Calculated properties

[DFT (PBEsol)] In2GaSb3 in Imm2, no. 44, (010) facet, 6.8 Å film: WF = 4.52 eV
[HSE06 hybrid DFT] HfAsI in P3m1, no. 156, neutral I monovacancy (V_I), under -1% of biaxial strain in the (0001) plane (on the ordered crystal's own axes), 27-atom cell: calculated width of the largest electronic gap close to E_F = 0.712 eV, calculated energy gap between occupied and unoccupied states = 0.421 eV, maximum local spin moment = 0.108 μ_B
[vdW-DF-cx] CuGaI2Br2 in C2/m, no. 12 (remark: doubtful: the cell and its end members may not have kept one structure): energy relative to the composition-weighted average of CuGaBr4 and CuGaI4 in their C2/m forms = 6.913 meV atom⁻¹
[BLYP] diamond-cubic germanium, (110) facet, 8.0 Å film, hydrogen-capped: IP = 4.27 eV
[PBE+D3(BJ)] CuSb2GaSe5 in P3m1, no. 156, freestanding sheet, 1 layer: mean NN distance = 2.689 Å, separation of the outermost nuclei along the surface normal = 12.74 Å, a-axis length = 3.889 Å
[vdW-DF-cx] 2H-molybdenum ditelluride, freestanding sheet, 1 layer: reciprocal of the direction-averaged inverse hole effective mass = 0.719 m0
[DFT (PBE)] PdNiGe2 in Pmm2, no. 25, (110) facet, 7.3 Å film: mean NN distance = 2.461 Å, vertical distance between the film's topmost and bottommost nuclei = 5.052 Å, shortest interatomic distance = 2.383 Å
[r2SCAN meta-GGA] PdNiSi2 in Pmc21, no. 26: mean density of states in a window of roughly ±0.4 eV centred on E_F = 0.268 states/eV per atom
[r2SCAN meta-GGA] InGaN2 in R3m, no. 160, Sn atom occupying a Ga lattice site (Sn_Ga), 1 in 7 (remark: doubtful): calculated width of the largest electronic gap close to E_F = 0.274 eV [experimental value: In0.5Ga0.5N (alloy, wurtzite, P63mc): band gap = 1.75 eV (film, 295 K, optical absorption)]
[DFT (PBEsol)] spinel zinc gallate: static dielectric constant = 11.1 [experimental value: static permittivity = 11.3 (single crystal, capacitance)]
[MACE-MPA-0 (machine-learned potential)] TiZrO4 in I-4m2, no. 119: volume = 13.4 Å^3/atom
[DFT (PBEsol)] Na4H3F in Pm-3m, no. 221: volume = 13.3 Å^3/atom
[DFT (PBE)] spinel ZnCr2Se4, neutral Se monovacancy (V_Se), 28-atom cell, from the pure elements: E_f = 2.82 eV
[PBE+D3(BJ)] NbMoS4 in P-6m2, no. 187, Sb atom occupying a Mo lattice site (Sb_Mo), 1 in 4: a-axis length = 3.305 Å, unit-cell parameter c = 11.85 Å, average distance from the impurity site to the 6 nearest atoms = 2.566 Å, relative change in volume per atom = 4.222 %
[DFT (PBE)] delta-molybdenum mononitride in P63mc, no. 186, neutral C interstitial (C_i), 32-atom cell, N-rich: E_f = 3.62 eV
[HSE06@PBE] GaAlSb2 in P3m1, no. 156, (11-20) facet, 8.7 Å film: electron affinity (EA) = 3.74 eV